Calculated properties

Fe2Zn2Ge (space group P-3m1) by PET-OMat-S (machine-learned potential) => bulk modulus 104 GPa
delafossite CuGaO2 (space group R-3m) by PET-OMAD-S (machine-learned potential) => bulk modulus 162 GPa [experimental value: bulk modulus 202 GPa (delafossite, powder)]
tetragonal MgSc<sub>2</sub>ZrO (space group #123) by MACE-MPA-0 (machine-learned potential) => bulk modulus 102 GPa
CaYCuAg (space group F-43m) by HSE06 hybrid DFT => bulk modulus 51 GPa
NbCo2Ti (space group Fm-3m) by HSE06 hybrid DFT => bulk modulus 167 GPa
trigonal Pt<sub>2</sub>CuAl<sub>3</sub> (space group #164) by PET-OMat-S (machine-learned potential) => bulk modulus 150 GPa
tetragonal Y<sub>2</sub>VBiO<sub>8</sub> (space group #119) by PET-OMAD-S (machine-learned potential) => bulk modulus 122 GPa
tetragonal PbNb<sub>2</sub>GaSb<sub>2</sub> (space group #115) by PET-OMat-S (machine-learned potential) => bulk modulus 105 GPa
AgHgBi2As2 (space group Pm) by PET-OMat-S (machine-learned potential) => bulk modulus 35 GPa
monoclinic NaHfZrN<sub>3</sub> (space group #12) by MACE-MPA-0 (machine-learned potential) => bulk modulus 126 GPa
CaAl2S4 (space group I422) by r2SCAN meta-GGA => bulk modulus 44 GPa
hexagonal Sc<sub>2</sub>WB<sub>6</sub> (space group #191) by DFT (PBEsol) => bulk modulus 252 GPa